Computed values

ordered W0.5Mo0.5N in P-6m2, in the NbMoN2 lattice | HSE | calculated energy band gap: 0.0 eV
Li3N in P6/mmm, (0001) plane strained biaxially by +1% | GGA-PBEsol (remark: doubtful) | static dielectric constant κ: 11 [measured: unstrained Li3N (P6/mmm): static permittivity 10.5 (in the basal plane, infrared reflectivity)]
InAl4N2P3 in I-4m2 | MACE-MPA-0 (machine-learned potential) | G_Hill: 37.73 GPa | E_VRH: 101.4 GPa | elastic tensor component C11: 161.6 GPa | elastic tensor component C12: 62.60 GPa | elastic tensor component C13: 98.37 GPa | elastic tensor component C33: 135.4 GPa
Sb4Te3 in R-3m | DFT-LDA | average volume per atom: 30 Å³ per atom
ordered PtS1.5Te0.5 in P-1, P = 2 GPa | GGA-PBEsol | density of states within about 0.4 eV of the Fermi energy: 0.268 states/eV per atom
HfSiO4 in Cmmm, in the TiSiO4 lattice | GGA-PBEsol | static dielectric constant κ: 17 [measured: unstrained HfSiO4 (I41/amd): static permittivity 9.71 (powder, LCR meter at 1 MHz)]
infinite-layer nickelate GdNiO2, P = 12 GPa | TASK | net magnetization: 2.0 μB per atom
TiSnS2Se2 in P-3m1 | r2SCAN+D3(BJ) | directional harmonic mean hole mass ⟨1/mh*⟩⁻¹: 0.213 m0
Co5SnAs2 in Immm | r²SCAN | average volume per atom: 13 Å³ per atom
GaSc2N3 in Cmcm, (100) plane strained biaxially by +3% | GGA-PBEsol | ΔE vs. the undeformed cell: 17.55 meV/atom | average in-plane stress (σxx + σyy)/2 (tensile > 0): 7.636 GPa
UCuGa in P-62m | HSE (remark: doubtful: it relaxed to a cell whose proportions differ from the given one's by over 8%) | net magnetization: 1.0 μB per atom
C40 MoSi2, [0001] axis strained uniaxially by +1.5% | Hartree-Fock | calculated direct gap Eg,dir: 5.931 eV
Y5Se4S in I4/mmm | r²SCAN | average volume per atom: 23 Å³ per atom
MnAu2Sn in Fm-3m | PBEsol+DMFT | largest local d moment surviving at long times in the paramagnet: 3.793 Bohr magnetons | largest instantaneous d-shell moment m_inst: 3.876 Bohr magnetons
BaTiS4 in C2/c | r²SCAN | average volume per atom: 28 Å³ per atom
1T-TiS2 in P-3m1, [0001] axis strained uniaxially by +1% | HSE06+D3(BJ) | calculated direct gap Eg,dir: 1.150 eV